crystal & space group & method & elastic stiffness coefficient c$_{33}$ [GPa] & elastic stiffness coefficient c$_{44}$ [GPa] & elastic stiffness coefficient c$_{66}$ [GPa] & observed \\
\hline
rutile (TiO$_{2}$) & - & RPBE & 452 & 111 & 197 & C33 484 GPa (single crystal, 300 K), C44 123.9 GPa (rutile, single crystal), C66 190.2 GPa (single crystal, 300 K) \\
diopside (CaMgSi$_{2}$O$_{6}$) & C2/c, No. 15 & HSEsol & 282 & 82.1 & 76.2 & - \\